At the revPBE level, a neutral gallium vacancy (V_Ga) (site 1 of 2) in ScGa₂AlN₄ (#156) (32-atom supercell) (remark: doubtful: the moment doesn't fit the electron count, so bands are partly filled on this k-mesh) shows a total spin magnetic moment of the cell of 0.807 μ_B and a maximum local spin moment of 0.519 μ_B.
At the MACE-MPA-0 (machine-learned potential) level, KIn3 (Fm-3m) shows an E_f of -0.02 eV/atom.
At the GGA-PBE level, the (110) surface of rock-salt PbSe (Fm-3m) (13.1 Å film) shows an average nearest-neighbor distance ⟨dNN⟩ of 2.907 Å, a slab thickness between the outermost nuclei of 11.01 Å and a min. internuclear distance of 2.888 Å.
At the GGA-PBEsol level, the (110) chalcopyrite zinc germanium arsenide surface (#122) (8.1 Å thick) shows an electron affinity (EA) of 4.55 eV. In experiments on ZnGeAs2 (chalcopyrite, I-42d), the electron affinity is 4.2 eV.
At the GGA-PBE level, a neutral titanium vacancy (V_Ti) in WTiSi₂ (#44) (32-atom supercell) shows a DOS near EF (about ±0.4 eV) of 0.483 states/eV per atom.
According to GGA-PBEsol, cobalt-site copper (Cu_Co) in FeCoPtNi (#47) (Cu doping level: 25%) has a cell parameter a of 3.602 Å, a lattice parameter b of 3.630 Å, a cell length c of 3.667 Å, an average of the 12 shortest interatomic distances from the doping site of 2.588 Å and a volume change per atom of 0.627 %.
According to GGA-PBEsol, aluminum tantalate (AlTaO₄) (#109) has a mass density of 7.282 g/cc, an average nearest-neighbor distance ⟨dNN⟩ of 1.908 Å, a cell parameter a of 6.474 Å, a cell length c of 5.917 Å and an avg. distance from Al to its 6 NNs of 1.930 Å. When AlTaO4 (alumotantite, Pbcn) is measured, the density is 7.47 g/cm³.
According to PET-OMat-S (machine-learned potential), InAuCuSb (#156) has an E_f of -0.10 eV/atom.
According to GGA-PBE, the (11-20) AgCuI₂ surface (#156) (10.8 Å thick) has an electron affinity (EA) of 3.24 eV.
At the PBE+D3(BJ) level, the (100) Li₂Sn₅ surface (#127) (10.2 Å thick) shows a work function of 3.90 eV.
At the GGA-PBE level, Cd₂SSe (#8) shows a mean atomic volume of 27.9 Å3/atom.
At the DFT-LDA level, a (111) slab of cuprous oxide (Cu₂O) (#224) (5.0 Å thick) shows an E_vac − E_VBM of 5.64 eV. Experimentally, it has an ionisation energy of 5.54 eV (cuprite, simple cubic, (111) face, 300 K, photoemission with 6 eV laser light).
At the revPBE+D3(BJ) level, a 2D form of AuGaS₂ (#160) (4L) (remark: doubtful) shows a work function of 4.18 eV.
At the HSE06@PBE level, the (010) InAlGa₂P₄ surface (#8) (5.9 Å thick) shows an electron affinity (EA) of 4.24 eV.
According to PET-OMat-S (machine-learned potential), the (11-20) AlCu surface (#187) (4.1 Å thick) has a specific surface energy of 1.28 J m⁻².
At the PBE+D3(BJ) level, niobium disulfide (NbS₂) (#164) shows a DOS near EF (about ±0.2 eV) of 0.534 states/eV per atom and a ⟨vF⟩ of 4.900 10⁵ m/s.